AsCuNa$_2$Te$_4$ [No. 121] by MACE-MPA-0 (machine-learned potential) -> atomic volume 34.2 A^3/atom
tantalum diphosphide [No. 191] by DFT-LDA -> atomic volume 14.1 A^3/atom
AlGaInP$_4$Sb [No. 6] by optPBE-vdW -> atomic volume 24.2 A^3/atom
tetragonal hafnium(IV) oxide, at 2.5 GPa by PET-OMAD-S (machine-learned potential) -> atomic volume 10.7 A^3/atom; vs experiment: HfO2 (P21/c) at ambient pressure: volume = 11.53 Å³/atom (diffraction)
GaAl3AsSb3 [P3m1], +1.2% uniaxial strain along [0001] by r2SCAN meta-GGA -> atomic volume 28.0 A^3/atom
GaAlB2Sb4 [Pmm2], +2% biaxial strain in the (001) plane by HSE06 hybrid DFT -> atomic volume 23.8 A^3/atom
C$_2$P$_4$Si [No. 224] by DFT (PBEsol) -> atomic volume 52.5 A^3/atom
Ga2Al2BP5 [R3m] by r2SCAN meta-GGA -> atomic volume 18.7 A^3/atom
CuIn$_2$Pt$_3$ [No. 164] by HISS -> atomic volume 16.7 A^3/atom
CoPt8 [I4/mmm] by SevenNet-0 (machine-learned potential) -> atomic volume 15.3 A^3/atom
rubidium hydroselenide [No. 2] by HSE06 hybrid DFT -> atomic volume 30.1 A^3/atom
Al$_3$BN$_2$P$_2$ [No. 115], +2.4% equibiaxial strain in (001) by PET-OMat-S+D3(BJ) (machine-learned potential) -> atomic volume 13.0 A^3/atom
hafnium zirconate [No. 115], superlattice with a 1 + 1 repeat by PET-OMAD-S (machine-learned potential) -> atomic volume 11.0 A^3/atom
CuPt$_8$ [No. 139] by DFT (PBEsol) -> atomic volume 14.7 A^3/atom
SrRhGe3 [I4mm], at 10 GPa by r²SCAN+SOC -> atomic volume 18.4 A^3/atom
As$_2$O$_2$Se [No. 139] by r2SCAN meta-GGA -> atomic volume 14.3 A^3/atom
Al$_2$RhSrZn [No. 107] by PET-OMat-S (machine-learned potential) -> atomic volume 20.4 A^3/atom
Cd3ZnSTe3 [R3m] by PET-OMAD-S (machine-learned potential) -> atomic volume 30.1 A^3/atom
Cd$_3$Hg$_2$S$_8$Zn$_3$ [No. 156], at 4.5 GPa by PET-MAD-S 1.6+D3(BJ) (machine-learned potential) -> atomic volume 21.5 A^3/atom
Mg$_5$S$_4$Te [No. 160] by DFT-LDA -> atomic volume 24.3 A^3/atom
CrRu3 [Pm-3m] by HSEsol -> atomic volume 12.6 A^3/atom
CaInPt$_2$Ti [No. 119] by HISS -> atomic volume 20.7 A^3/atom
GaInN$_2$ [No. 156], at 1.5 GPa by B1WC -> atomic volume 13.1 A^3/atom
Al$_3$As$_3$InSb [No. 156], +1.5% equibiaxial strain in (10$\bar{1}$0) by r2SCAN meta-GGA -> atomic volume 26.3 A^3/atom